Computed values

When AlGa3P4 in P3m1 is calculated with DFT-HSE06, the calculated band gap is 2.2 eV.

We ran DFT-PBEsol on epsilon-Cu3Sn in Pmmn (under biaxial strain of -1.2% in the (010) plane) and found that its calculated band gap is 0.0 eV. As measured, unstrained Cu3Sn (Cmcm) has a band gap of 0 eV (metallic, no gap).

We ran DFT-PBEsol on ordered Zn1.5Cd0.5OSe in C2 and found that its calculated band gap is 0.3 eV.

We ran HSE03 on TiPt2Ge3 (titanium platinum germanide) in Pm (cell parameters taken from HfPt2Ge3) and found that its calculated band gap is 0.0 eV.

We ran PBEsol+DMFT on Ru2Ir2Co in Immm and found that its calculated band gap is 0.0 eV.

We ran DD-RSH-CAM on YScAl2O6 in R-3 and found that its calculated band gap is 8.4 eV.

We ran DFT (LDA) on SrCuGe3 in I4mm and found that its calculated band gap is 0.0 eV.

When BiOF in R-3m is calculated with r²SCAN0, the calculated band gap is 5.4 eV. As measured, BiOF (P4/nmm) has a band gap of 3.6 eV (approximate value).

When KOsF6 (potassium osmium fluoride) in R-3 is calculated with DFT-HSE06, the calculated band gap is 3.6 eV.

When intermetallic TaPd in P4/nmm (under biaxial strain of +3% in the (001) plane) is calculated with optB88-vdW, the calculated band gap is 0.0 eV.

We ran DFT-r2SCAN on intermetallic Ru2RhNiAl4 in Pmm2 (uniaxial strain ε = -1% along [100]) and found that its calculated band gap is 0.0 eV.

We ran DFT-HSE06 on kesterite-type Cu2ZnGeSe4 (cell parameters taken from Cu2ZnSnSe4) and found that its calculated band gap is 0.9 eV. Measurements on unstrained Cu2ZnGeSe4 (I-4) find a band gap of 1.38 eV (powder, diffuse reflectance).

We ran vdW-DF3-opt1 on CdSbP in I212121 and found that its calculated band gap is 0.0 eV.

We ran optB88-vdW on AuGeAs2 in C2/m and found that its calculated band gap is 0.0 eV.

When Sc2TiInO (scandium titanium indium oxide) in P4/mmm (cell parameters taken from Sc2TiAlO) is calculated with r²SCAN+D3(BJ), the calculated band gap is 0.0 eV.

We ran DFT-r2SCAN on ordered In2.5Ga0.5S4 in I-4 (uniaxial strain ε = -2% along [110]) and found that its calculated band gap is 0.0 eV.

When B1 ScN is calculated with MN12-SX, the calculated band gap is 1.2 eV. As measured, it has a band gap of 1.2 eV (rock salt, ARPES).

When intermetallic Y3IrNi2Al3 in P-62m is calculated with DFT-HSE06, the calculated band gap is 0.0 eV.

We ran r²SCAN+rVV10 on Hf2SnPtS8 (hafnium tin platinum sulfide) in P3m1 and found that its calculated band gap is 1.0 eV.

We ran DFT-PBEsol on ZnPb2Se3 (zinc lead selenide) in P-3m1 and found that its calculated band gap is 0.0 eV.

We ran RS-DDH on LuAlTa2O8 (lutetium aluminum tantalum oxide) in P2/m and found that its calculated band gap is 4.4 eV.

When Heusler NbCo2Al in Fm-3m (+4.5% shear strain between [001] and [110]) is calculated with DFT-r2SCAN, the calculated band gap is 0.0 eV.

When Cd3STeSe in Cm is calculated with HISS, the calculated band gap is 1.6 eV.

When Mg6SSe5 in C2/m is calculated with DFT-HSE06, the calculated band gap is 2.8 eV.